Calculated properties

crystal	symmetry	system	method	remark	result	experimental value
SrNbSe3	Pm-3m	-	GGA-PBEsol	-	density of states within about 0.2 eV of the Fermi level 0.344 states/eV per atom	-
FeTaTe3	P21/m	collinear AFM, moments changing sign from one (010) plane to the next	r2SCAN+D3(BJ)	doubtful: it includes the strain energy of another functional's geometry	energy relative to the ferromagnetic start -52.75 meV per Fe atom	-
Ta3NiO8	Cm	-	GGA-PBEsol	-	volume 13 Å³/atom	-
LaGaSn	P6/mmm	-	AM05	-	volume 26 Å³/atom	-
TiAlCo2	P4/mmm	-	DFT-LDA	-	density of states within about 0.2 eV of the Fermi level 0.824 states/eV per atom; mean Fermi velocity 2.503 10⁵ m/s; spin polarisation near the Fermi level 3.25 %; largest spin moment on one atom 0.245 μB	TiAlCo2 (Fm-3m): ordered moment 0.35 μB (for Co)
CSe2	P42/mnm	-	optB88-vdW	-	elastic constant C33 9.31 GPa; elastic constant C44 3.18 GPa; Poisson's ratio (Hill average) 0.364	-
Ir4Zn3Si	I4/mmm	-	GGA-PBEsol	-	lowest optical phonon at the zone centre (negative if imaginary) 87.42 cm⁻¹	-
ZnBe4S2Se3	I-4m2	-	GGA-PBEsol	-	energy of formation -0.9 eV/atom	-
Ba2LuBiO6	C2/m	-	HSE06 hybrid DFT	-	theoretical smallest direct gap 3.658 eV; energy relative to the R-3 structure -0.12 meV/atom	-
MgSc3Pt2	P4/mmm	-	GGA-PBEsol	-	volume 19 Å³/atom	-
MoPt7	P-6m2	-	SevenNet-l3i5 (machine-learned potential)	without LO-TO splitting	top optical phonon 174 cm-1	-
Ba2InP2	Cmc21	+1.5% biaxial strain in the (001) plane	r2SCAN meta-GGA	-	lattice constant a 4.397 Å; lattice constant b 16.79 Å; lattice constant c 8.926 Å; density 4.551 g/cm³; mean distance to the nearest neighbour 2.886 Å; shortest distance from P to its first shell of neighbours 2.606 Å	-
Fe4AlSi3	P4/mmm	-2.4% isotropic strain within the (100) plane	r2SCAN meta-GGA	-	density of states within about 0.2 eV of the Fermi level 0.329 states/eV per atom; energy relative to the unstrained cell 22.22 meV/atom; mean in-plane stress, positive in tension -14.94 GPa	-
Ru3Ag2Co2	C2/m	-	r2SCAN meta-GGA	doubtful: it includes the strain energy of another functional's geometry	energy of formation 0.4 eV/atom	-
Ba3GaAlSn2	Imm2	-	BEEF-vdW	-	energy of formation -0.6 eV/atom	-
C6H12N2S4Sn	C2/c	-	r2SCAN+rVV10	-	theoretical band gap 3.0 eV	-
La4In2O	I4/mmm	-	r2SCAN+D3(BJ)-ATM	-	density of states within about 0.2 eV of the Fermi level 0.599 states/eV per atom	-
Ti3Ni3Ge2Si	Imm2	-	GGA-PBEsol	doubtful	mean electron mass 0.88 m_e	-
ordered Pb2ZnSe2.5Te0.5	P-3m1	-	DFT-LDA	-	density of states within about 0.4 eV of the Fermi level 0.092 states/eV per atom	-
BiO2	P42/mnm	-	PET-OMat-S (machine-learned potential)	-	volume 16 Å³/atom	BiO2 (P21/m): volume 23.80 Å³/atom (298 K, diffraction)
Mn2FeGa	F-43m	-	GGA-PBEsol	doubtful	volume 11 Å³/atom	-
CaSeO3	P21/c	(010) in-plane biaxial strain of +1.5%, no out-of-plane cell relaxation	HSE06 hybrid DFT	-	theoretical smallest direct gap 6.000 eV	-
KMgBiI6	P312	+0.5% isotropic strain within the (0001) plane	HSE06 hybrid DFT	-	strain normal to the (0001) plane -0.543 %	-
Sc2TiIn	P4/mmm	cell parameters taken from Sc2ZrIn	GGA-PBEsol	-	density of states within about 0.2 eV of the Fermi level 1.232 states/eV per atom; mean Fermi velocity 2.651 10⁵ m/s; shear modulus (Hill average) 35.35 GPa; Young's modulus (Hill average) 88.63 GPa; elastic constant C11 108.1 GPa; elastic constant C12 17.59 GPa	-
CrBi4Te7	C2/m	-0.8% biaxial strain in the (010) plane	PBEsol+DMFT	-	largest lasting moment of a d shell in the paramagnet 4.001 μB; largest instantaneous moment of a d shell 4.124 μB	-
VSn2	Fddd	-	r2SCAN meta-GGA	-	volume 20 Å³/atom	volume 20.24 Å³/atom (diffraction)
LiYRhSb	F-43m	-	r2SCAN meta-GGA	-	bulk modulus 104 GPa	-
Sr3In2O5Se	P4/mmm	-	r2SCAN meta-GGA	-	theoretical band gap 1.4 eV	-
PdCo2Pt5Ni2	P2/m	ε_[100] = +2%, uniaxial	DFT-LDA	-	net moment 0.7 μB/atom	-
ordered Sr0.5Ca0.5PtO3	C2/m	-	SevenNet-0 (machine-learned potential)	-	energy of formation -1.6 eV/atom	-
NbAu	P4/mmm	+1% isotropic strain within the (001) plane	optB88-vdW	-	volume 18 Å³/atom	-
Fe6TlSn	P4/mmm	-	r2SCAN meta-GGA	-	net moment 1.9 μB/atom	-